Computed values

| Formula | Space group | Case | measured | Method | Volume [Å³/atom] |
|---|---|---|---|---|---|
| WMo3 | P2/m | - | - | PBE | 16.0 |
| ZrAu2 | I4/mmm | - | - | PBE | 19.1 |
| Hg2SeTe | R3m | - | - | Stillinger-Weber (force field) | 30.8 |
| LiMn2BiO4 | P4/nmm | - | - | PBE+U | 14.8 |
| FeCoPt | P3m1 | - | - | MACE-MPA-0 (machine-learned potential) | 13.2 |
| cubic Laves phase ScAl2 | - | - | - | vdW-DF-cx | 18.0 |
| NiAg3In8 | C2 | - | - | PET-OMat-S (machine-learned potential) | 22.2 |
| mercury monobromide | I4/mmm | - | volume = 30.00 Å³/atom (diffraction) | r2SCAN+D4 | 30.7 |
| CuPt-ordered Ga2AsSb | R3m | +2.4% biaxial strain in the (11-20) plane | - | PBEsol | 26.5 |
| lead(II) zirconate | P4mm | +0.75% equibiaxial strain in (100) | unstrained PbZrO3 (Pbam): volume = 14.27 Å³/atom (100 K, diffraction) | PBE | 15.1 |
| SnW3Se6Te2 | Pm | - | - | PBE+D3(BJ) | 22.6 |
| HgPbBi2 | P4/mmm | - | - | PET-OMat-S (machine-learned potential) | 30.3 |
| SnZrS2 | R-3m | - | - | PBEsol | 21.5 |
| BNT | C2/m | +2% equibiaxial strain in (100) | - | PBE | 16.1 |
| Ir2PtNiSi4 | Pm | -1.6% equibiaxial strain in (100) | - | PET-OMAD-S (machine-learned potential) | 13.6 |
| Zr2TiN3 | Immm | - | - | PBE | 11.4 |
| InScN2 | P3m1 | 6 GPa | - | LDA | 13.9 |
| Ru2GeSi | P2_1 | - | - | PBEsol | 13.5 |
| CuIn4 | C2/m | - | - | PBEsol | 22.4 |
| NaCl-type scandium monosulphide | - | +2% equibiaxial strain in (001) | unstrained ScS (Fm-3m): volume = 17.23 Å³/atom (diffraction) | r²SCAN | 18.4 |
| wurtzite ZnS | P63mc | -3.6% biaxial strain in the (11-20) plane | unstrained ZnS (P63mc): volume = 19.81 Å³/atom (diffraction) | revPBE | 19.8 |
| Pb2TiHfO6 | Pmm2 | - | - | PET-OMat-S (machine-learned potential) | 13.9 |
| Zr2Si3C2Ge3 | R3m | - | - | PET-OMat-S (machine-learned potential) | 17.8 |
| HfV5CN5 | P3m1 | -1.2% equibiaxial strain in (0001) | - | MACE-MPA-0 (machine-learned potential) | 9.5 |